Calculated properties

alpha-Li2O was studied in HSE06+D3, where its cell length a equals 4.457 Å. When it is measured, a = 4.628 Å (antifluorite).
lawrencite (FeCl2) (space group R-3m, #166) was studied in r2SCAN+D4, where its cell length a equals 3.554 Å and its unit cell dimension c equals 17.604 Å. Experiment gives it a = 3.593, c = 17.6 Å (CdCl2 type, 298 K).
Within rev-vdW-DF2, IrO2 (space group P42/mnm) is found to have a cell length a of 4.502 Å and a unit cell dimension c of 3.177 Å. As measured, IrO2 (P42/mnm) has a = 4.49, c = 3.14 Å (rutile).
Within r2SCANh, 1T-HfTe2 is found to have a cell length a of 4.014 Å and a unit cell dimension c of 6.996 Å. As measured, it has a = 3.949, c = 6.651 Å (octahedral, metal-rich sample).
Within AM05, T′-Nd2CuO4 (space group I4/mmm) is found to have a cell length a of 3.924 Å and a unit cell dimension c of 12.206 Å. In the lab, Nd2CuO4 (I4/mmm) shows a = 3.949, c = 12.187 Å (293 K, diffraction).
Within revTPSS, B1 LaSe is found to have a cell length a of 6.073 Å. In experiments on it, a = 6.048 Å (diffraction).
Within AM05, TlHgCl3 (space group Pnma) (remark: it relaxed far from the starting structure) is found to have a cell length a of 10.037 Å, a b of 4.489 Å and a unit cell dimension c of 14.434 Å. As measured, it has a = 9.16, b = 4.355, c = 14.04 Å (powder X-ray diffraction, on the paper's own axes).
Within r2SCAN+rVV10, PrPt (space group Pnma) is found to have a cell length a of 7.391 Å, a b of 4.583 Å and a unit cell dimension c of 5.729 Å.
Within LAK, matlockite-type SrClF (space group P4/nmm) is found to have a cell length a of 4.142 Å and a unit cell dimension c of 6.998 Å. In experiments on it, a = 4.11 Å (E0_1 type).
Within GGA-PBEsol, B5 Ba1 K1 O9 (space group P2_1/c, #14) is found to have a cell length a of 6.677 Å, a b of 14.488 Å and a crystallographic angle β of 104.62 deg.
wurtzite AlN was studied in B3LYP, where its cell length a equals 3.116 Å and its unit cell dimension c equals 5.001 Å. Experimentally, it has a = 3.111, c = 4.978 Å.
Within GGA-PBE, CaC2-type LuC2 is found to have a cell length a of 3.571 Å and a unit cell dimension c of 6.044 Å. In the lab, it shows a = 3.563, c = 5.964 Å (CaC2 type, 297 K, neutron diffraction).
Within GGA-PBEsol, AlB2-type MnB2 (space group P6/mmm) is found to have a cell length a of 2.985 Å and a unit cell dimension c of 2.880 Å. Experiment gives it a = 3.009, c = 3.037 Å (hexagonal).
Within BEEF-vdW, α-Zn3P2 is found to have a cell length a of 8.168 Å and a unit cell dimension c of 11.525 Å. In experiments on it, a = 8.097, c = 11.45 Å (tetragonal).
powellite (CaMoO4) was studied in AM05, where its cell length a equals 5.227 Å and its unit cell dimension c equals 11.397 Å. In the lab, CaMoO4 (I41/a) shows a = 5.24, c = 11.46 Å (H0_4).
orthorhombic LiBH4 was studied in GGA-PBEsol, where its cell length a equals 7.273 Å, its b equals 4.298 Å and its unit cell dimension c equals 6.450 Å.
Al1 Ge1 Na1 (space group P4/nmm, #129) was studied in r2SCAN0, where its cell length a equals 4.129 Å and its unit cell dimension c equals 7.346 Å. Experimentally, Al1 Ge1 Na1 (P4/nmm) has a = 4.163, c = 7.415 Å (anti-PbFCl type, single crystal, single-crystal XRD).
Within MS2, CaV2O6 (space group C2/m) is found to have a cell length a of 10.333 Å, a b of 3.636 Å, a unit cell dimension c of 7.165 Å and a crystallographic angle β of 102.60 deg. Measurements on it find a = 10.049, b = 3.671, c = 7.033 Å (powder XRD, on the paper's own axes).
perovskite NaOsO3 was studied in r2SCANh, where its cell length a equals 5.363 Å, its b equals 7.546 Å and its unit cell dimension c equals 5.304 Å. Experimentally, NaOsO3 (Pnma) has a = 5.384, b = 7.58, c = 5.328 Å (synchrotron powder XRD, on the paper's own axes).
Au2 Y1 (space group I4/mmm, #139) was studied in SCAN, where its cell length a equals 3.705 Å and its unit cell dimension c equals 8.950 Å. Experiment gives it a = 3.691, c = 8.959 Å (MoSi2 type).
Cs2 Ge3 Te8 Zn1 (space group P2_12_12_1, #19) was studied in r²SCAN, where its cell length a equals 8.253 Å, its b equals 13.649 Å and its unit cell dimension c equals 19.028 Å. When Cs2 Ge3 Te8 Zn1 (P212121) is measured, a = 8.134, b = 13.114, c = 18.826 Å (293 K, diffraction, on the paper's own axes).
Within HSE06+D3, Cs1 O12 Se2 Ta3 (space group P-3m1, #164) is found to have a cell length a of 5.522 Å and a unit cell dimension c of 10.400 Å. In experiments on it, a = 5.515, c = 10.571 Å (293 K, diffraction).
Within HSEsol, Au1 Ge1 Y1 (space group P6_3mc, #186) is found to have a cell length a of 4.404 Å and a unit cell dimension c of 7.221 Å. In experiments on Au1 Ge1 Y1 (P63mc), a = 4.406, c = 7.301 Å (single crystal, 295 K, single-crystal X-ray diffraction).
cubic Laves phase ScNi2 was studied in rev-vdW-DF2, where its cell length a equals 6.861 Å. In experiments on it, a = 6.926 Å (diffraction).
Bi2 Cl8 Hg3 S2 (space group C2/m, #12) was studied in revPBE, where its cell length a equals 13.415 Å, its b equals 7.765 Å, its unit cell dimension c equals 9.837 Å and its crystallographic angle β equals 114.42 deg. As measured, it has a = 12.938, b = 7.383, c = 9.261 Å (on the paper's own axes).
Pd1 Sn2 (space group I4_1/acd, #142) was studied in B3LYP, where its cell length a equals 6.683 Å and its unit cell dimension c equals 24.881 Å. In experiments on it, a = 6.492, c = 24.363 Å (tetragonal, powder XRD).
Fe2TiO4 (space group Imma) was studied in PBE+U, where its cell length a equals 5.940 Å, its b equals 6.013 Å and its unit cell dimension c equals 9.000 Å.
Within revPBE, tetragonal KO2 (space group I4/mmm, #139) is found to have a cell length a of 4.088 Å and a unit cell dimension c of 6.989 Å. In the lab, it shows a = 4.033, c = 6.699 Å (tetragonal CaC2 type, 298 K).
Within revTPSS, KOs2O6 (space group Fd-3m) is found to have a cell length a of 10.159 Å. Experiment gives it a = 10.086 Å (diffraction).
K1 S8 Sb5 (space group Pc, #7) was studied in PBE+D3, where its cell length a equals 8.107 Å, its b equals 19.271 Å, its unit cell dimension c equals 11.826 Å and its crystallographic angle β equals 131.14 deg.
Within r²SCAN, C-type Sc2O3 is found to have a cell length a of 9.836 Å. When it is measured, a = 9.845 Å (cubic).
TmFeO3 (space group Pnma) was studied in BLYP, where its cell length a equals 5.652 Å, its b equals 7.724 Å and its unit cell dimension c equals 5.276 Å. In experiments on it, a = 5.576, b = 7.584, c = 5.251 Å (diffraction, on the paper's own axes).